DFT results

cubic HfMnCuRh [F4̄3m] (in the HfMnIrRh lattice) was studied in DFT (r2SCAN) (remark: without LO-TO splitting), where its highest-frequency Γ mode without LO–TO splitting equals 191 1/cm.

Within hybrid DFT (HSE06), orthorhombic MgCd₅Te₆ [C222] ([010]–[001] shear strain: +3%) (remark: without LO-TO splitting) is found to have a highest-frequency Γ mode without LO–TO splitting of 248 1/cm.

Within PET-OMAD-S (machine-learned potential), Cd2Zn3S2Se3 [R3m] (+2% biaxial strain in the (11-20) plane, other dimensions held) (remark: without LO-TO splitting) is found to have a highest-frequency Γ mode without LO–TO splitting of 303 1/cm.

Within PET-OMat-S (machine-learned potential), tetragonal HfTi₃Mo₂Pt₂ [I4mm] (+1.2% isotropic strain within the (110) plane) (remark: without LO-TO splitting) is found to have a highest-frequency Γ mode without LO–TO splitting of 272 1/cm.

monoclinic Cu₂HgSnSe₃Te [Cm] ((010) biaxial strain, ε_∥ = -1.5%, ε_⊥ = 0) was studied in DFT (r2SCAN) (remark: without LO-TO splitting), where its highest-frequency Γ mode without LO–TO splitting equals 231 1/cm.

V5Ru [Cmmm] was studied in DFT (PBEsol) (remark: without LO-TO splitting), where its highest-frequency Γ mode without LO–TO splitting equals 308 1/cm.

Zr2InAl [P4/mmm] (+1% biaxial strain in the (100) plane) was studied in hybrid DFT (HSE06) (remark: without LO-TO splitting), where its highest-frequency Γ mode without LO–TO splitting equals 296 1/cm.

Experimentally, unstrained BaSbO3 (breathing-distorted cubic perovskite, Fm-3m) has a highest zone-centre phonon of 672 cm⁻¹ (powder, Raman scattering). Within DFT (r2SCAN), rhombohedral BaSbO₃ [R3̄] (in the BaBiO₃ lattice) (remark: without LO-TO splitting) is found to have a highest-frequency Γ mode without LO–TO splitting of 546 1/cm.

Within DFT (PBEsol), CaP2 [P21/m] (remark: without LO-TO splitting) is found to have a highest-frequency Γ mode without LO–TO splitting of 418 1/cm.

NiS6F2 [C2/m] was studied in rVV10 (remark: without LO-TO splitting), where its highest-frequency Γ mode without LO–TO splitting equals 579 1/cm.

Within PET-OMat-S (machine-learned potential), orthorhombic V₅Si [Cmmm] (remark: without LO-TO splitting) is found to have a highest-frequency Γ mode without LO–TO splitting of 380 1/cm.

Within PET-OMat-S (machine-learned potential), elpasolite-type Cs₂NaAlF₆ (+1% isotropic strain within the (001) plane) (remark: without LO-TO splitting) is found to have a highest-frequency Γ mode without LO–TO splitting of 496 1/cm.

Al3Ga2PAs4 [Imm2] was studied in N12 (remark: without LO-TO splitting), where its highest-frequency Γ mode without LO–TO splitting equals 421 1/cm.

When unstrained MgCO3 (R-3c) is measured, the highest zone-centre phonon is 1446 cm⁻¹ (single crystal, Raman). trigonal MgCO₃ [P321] ([0001] axis strained uniaxially by +1%) was studied in DFT (r2SCAN) (remark: without LO-TO splitting), where its highest-frequency Γ mode without LO–TO splitting equals 1466 1/cm.

rhombohedral Mg₂Cd₅STe₆ [R3m] (+2.4% isotropic strain within the (0001) plane) was studied in DFT (r2SCAN) (remark: without LO-TO splitting), where its highest-frequency Γ mode without LO–TO splitting equals 358 1/cm.

Within DFT (PBEsol), MgCdZn2S4 [P-42m] (remark: without LO-TO splitting) is found to have a highest-frequency Γ mode without LO–TO splitting of 356 1/cm.

SrMgYWO6 [Cm] was studied in MACE-MPA-0 (machine-learned potential) (remark: without LO-TO splitting), where its highest-frequency Γ mode without LO–TO splitting equals 727 1/cm.

Within DFT (r2SCAN), orthorhombic TaNb₃V₄Al₄ [Pmm2] (+0.5% isotropic strain within the (001) plane) (remark: without LO-TO splitting) is found to have a highest-frequency Γ mode without LO–TO splitting of 514 1/cm.

As measured, N2 (Pa-3) at ambient pressure has a highest zone-centre phonon of 2328 cm⁻¹ (Raman). Within PBEsol+D3(BJ), γ-nitrogen (N) (P = 1 GPa) (remark: without LO-TO splitting) is found to have a highest-frequency Γ mode without LO–TO splitting of 2442 1/cm.

tetragonal KHI₂ [I4/mcm] (+1.5% isotropic strain within the (001) plane) was studied in vdW-DF3-opt1 (remark: without LO-TO splitting), where its highest-frequency Γ mode without LO–TO splitting equals 820 1/cm.

Within hybrid DFT (HSE06), Pd5Ag3 [Cmmm] (+1.6% uniaxial strain along [010]) (remark: without LO-TO splitting) is found to have a highest-frequency Γ mode without LO–TO splitting of 199 1/cm.

Within DFT (PBEsol), rhombohedral Al₆WO₁₂ [R3̄] (remark: without LO-TO splitting) is found to have a highest-frequency Γ mode without LO–TO splitting of 879 1/cm.

orthorhombic InGa₃Al₂P₆ [Pmm2] was studied in PET-OMAD-S+D3(BJ) (machine-learned potential) (remark: without LO-TO splitting), where its highest-frequency Γ mode without LO–TO splitting equals 452 1/cm.

monoclinic CuCd₂InSe₄ [Cm] was studied in PET-OMat-S (machine-learned potential) (remark: without LO-TO splitting), where its highest-frequency Γ mode without LO–TO splitting equals 192 1/cm.